Calculated properties

When La2W4SiGe3C2 in I4mm (+0.8% uniaxial strain along [110]) is calculated with PET-MAD-S 1.6 (machine-learned potential) (remark: without LO-TO splitting), the highest-frequency Γ mode without LO–TO splitting is 739 cm^-1. When rhombohedral aluminum carbide (ε_[11-20] = +1.2%, uniaxial) is calculated with GGA-PBEsol (remark: without LO-TO splitting), the highest-frequency Γ mode without LO–TO splitting is 858 cm^-1. In the lab, unstrained Al4C3 (R-3m) shows a highest zone-centre phonon of 864.4 cm⁻¹ (powder, Raman). When CsCuAlF6 in C2 (in the CsAgAlF6 lattice) is calculated with HSE (remark: without LO-TO splitting), the highest-frequency Γ mode without LO–TO splitting is 619 cm^-1. We ran LDA on BaCd2S3 in Immm (remark: without LO-TO splitting) and found that its highest-frequency Γ mode without LO–TO splitting is 287 cm^-1. We ran PET-OMAD-S (machine-learned potential) on Zr3NiO in Cmcm (+1.5% biaxial strain in the (010) plane, other dimensions held) (remark: without LO-TO splitting) and found that its highest-frequency Γ mode without LO–TO splitting is 425 cm^-1. We ran HISS+SOC on BaSrSe2O8 in R-3 (remark: without LO-TO splitting) and found that its highest-frequency Γ mode without LO–TO splitting is 968 cm^-1. When RhNiCuGa in F-43m is calculated with GGA-PBEsol (remark: without LO-TO splitting), the highest-frequency Γ mode without LO–TO splitting is 244 cm^-1. We ran GGA-PBEsol on Sc3Ru2Pt in Cmmm (remark: without LO-TO splitting) and found that its highest-frequency Γ mode without LO–TO splitting is 281 cm^-1. When ZrTiZnGa in I-4m2 is calculated with GGA-PBEsol (remark: without LO-TO splitting), the highest-frequency Γ mode without LO–TO splitting is 255 cm^-1. When ordered InP0.75As0.25 in R3m is calculated with GGA-PBEsol (remark: without LO-TO splitting), the highest-frequency Γ mode without LO–TO splitting is 324 cm^-1. When TiNbMoSi in P4mm is calculated with PET-OMat-S (machine-learned potential) (remark: without LO-TO splitting), the highest-frequency Γ mode without LO–TO splitting is 297 cm^-1. We ran GGA-PBEsol on GaBiO4 in Cmmm (shear strain of +6.75% between the [100] and [001] directions) (remark: without LO-TO splitting) and found that its highest-frequency Γ mode without LO–TO splitting is 679 cm^-1. We ran SevenNet-0 (machine-learned potential) on Pb3CdS2Se2 in R3m (remark: without LO-TO splitting) and found that its highest-frequency Γ mode without LO–TO splitting is 229 cm^-1. When ScAlTa2O8 in P2/m is calculated with GGA-PBEsol (remark: without LO-TO splitting), the highest-frequency Γ mode without LO–TO splitting is 826 cm^-1. When TiZrTaSe6 in P3m1 (+1.5% isotropic strain within the (0001) plane) is calculated with r2SCAN+rVV10 (remark: without LO-TO splitting), the highest-frequency Γ mode without LO–TO splitting is 292 cm^-1. When Ca2IrH5 in I4mm is calculated with MACE-MPA-0 (machine-learned potential) (remark: without LO-TO splitting), the highest-frequency Γ mode without LO–TO splitting is 1881 cm^-1. We ran r²SCAN on Ca2CdWO6 in I4/m (at a pressure of 6 GPa) (remark: without LO-TO splitting) and found that its highest-frequency Γ mode without LO–TO splitting is 890 cm^-1. We ran rVV10 on rock salt lead selenide (+0.5% isotropic strain within the (110) plane) (remark: without LO-TO splitting) and found that its highest-frequency Γ mode without LO–TO splitting is 42 cm^-1. As measured, unstrained PbSe (NaCl type, Fm-3m) has a zone-centre TO phonon of 44 cm⁻¹ (77 K). When LaAuGa2 in R-3m (+1.5% isotropic strain within the (0001) plane) is calculated with r²SCAN (remark: without LO-TO splitting), the highest-frequency Γ mode without LO–TO splitting is 166 cm^-1. We ran GGA-PBEsol on Cu2HgGeS2Te2 in Fmm2 (+1.6% biaxial strain in the (010) plane, other dimensions held) (remark: without LO-TO splitting) and found that its highest-frequency Γ mode without LO–TO splitting is 287 cm^-1. When Er3Sb2Te in P-3m1 (in the Y3Sb2Te lattice) is calculated with PET-OMat-S (machine-learned potential) (remark: without LO-TO splitting), the highest-frequency Γ mode without LO–TO splitting is 145 cm^-1. When SrSnSSe in Pmm2 is calculated with PET-OMAD-S (machine-learned potential) (remark: without LO-TO splitting), the highest-frequency Γ mode without LO–TO splitting is 211 cm^-1. When Si2CN4 in Aea2 is calculated with GFN1-xTB (tight binding) (remark: without LO-TO splitting), the highest-frequency Γ mode without LO–TO splitting is 2265 cm^-1. When ordered Si0.4375Ge0.5625 in P3m1 (ε_[0001] = +0.8%, uniaxial) is calculated with r²SCAN (remark: without LO-TO splitting), the highest-frequency Γ mode without LO–TO splitting is 484 cm^-1. When Hg2ZnSeTe2 in Imm2 is calculated with Stillinger-Weber (force field) (remark: without LO-TO splitting), the highest-frequency Γ mode without LO–TO splitting is 292 cm^-1. When LiScSeTe in P3m1 is calculated with PET-MAD-S 1.6 (machine-learned potential) (remark: without LO-TO splitting), the highest-frequency Γ mode without LO–TO splitting is 362 cm^-1. We ran r²SCAN on Ba2AuP in R3m (remark: without LO-TO splitting) and found that its highest-frequency Γ mode without LO–TO splitting is 205 cm^-1. We ran LDA on FrNa2AsSe4 in I-42m (remark: without LO-TO splitting) and found that its highest-frequency Γ mode without LO–TO splitting is 289 cm^-1. When Ba2H3Br in P-3m1 (+4.5% shear strain between [11-20] and [1-100]) is calculated with r²SCAN (remark: without LO-TO splitting), the highest-frequency Γ mode without LO–TO splitting is 917 cm^-1. We ran r²SCAN on MgSn2Bi2 in Cmc2_1 (in the MgSn2Sb2 lattice) (remark: without LO-TO splitting) and found that its highest-frequency Γ mode without LO–TO splitting is 189 cm^-1. We ran SevenNet-l3i5+D3(BJ) (machine-learned potential) on ScPO4 (scandium phosphate) in P2/c (remark: without LO-TO splitting) and found that its highest-frequency Γ mode without LO–TO splitting is 890 cm^-1. When zinc blende cadmium selenide in F-43m (ε_[111] = -0.8%, uniaxial) is calculated with GGA-PBEsol (remark: without LO-TO splitting), the highest-frequency Γ mode without LO–TO splitting is 169 cm^-1. As measured, unstrained CdSe (zincblende, F-43m) has a zone-centre TO phonon of 169 cm⁻¹ (300 K).